Simulation summary

- gold(111) (No. 229), 4.8 Å film: DFT-PBE computed band gap 0.00 eV; vs experiment: bulk Au (Fm-3m): band gap = 0 eV (a metal, no gap)
- gallium phosphide: HSE06@PBE computed band gap 2.30 eV; vs experiment: band gap = 2.24 eV (300 K)
- cubic tin telluride: DFT-r2SCAN (remark: doubtful: the gap is so narrow that the bands may be crossed or inverted) computed band gap 0.13 eV; vs experiment: band gap = 0.18 eV (rock salt)
- GeNi<sub>3</sub>Pt<sub>5</sub>Si<sub>3</sub> (No. 6): DFT-PBE computed band gap 0.00 eV
- BeF<sub>6</sub>Zn<sub>2</sub> (No. 21): DFT-r2SCAN computed band gap 5.59 eV
- SSe<sub>2</sub>Sn<sub>3</sub>(10-10) (No. 164), 10.8 Å film: LAK computed band gap 0.47 eV
- indium oxide(100) (No. 12), 17.4 Å film: HSE06@PBE computed band gap 2.11 eV; vs experiment: bulk In2O3 (Ia-3): optical gap = 3.7 eV (roughly, the onset of strong absorption, above a weak onset, at an unstated temperature)
- rhodium(110), 10.7 Å film: DFT-PBEsol computed band gap 0.00 eV; vs experiment: bulk Rh (Fm-3m): band gap = 0 eV (a metal, no gap)
- Sc3TaO7 (C2221): DFT-PBE computed band gap 3.45 eV
- W$_{3}$NbSi$_{3}$Ge (Pmm2, No. 25): DFT-PBE computed band gap 0.00 eV
- C54 titanium digermanide(100), 5.0 Å film: rev-vdW-DF2 computed band gap 0.00 eV; vs experiment: bulk TiGe2 (Fddd): band gap = 0 eV (metallic, no gap)
- NbWO4 (Cmmm), (100) surface, 14.0 Å film: DFT (LDA) computed band gap 0.00 eV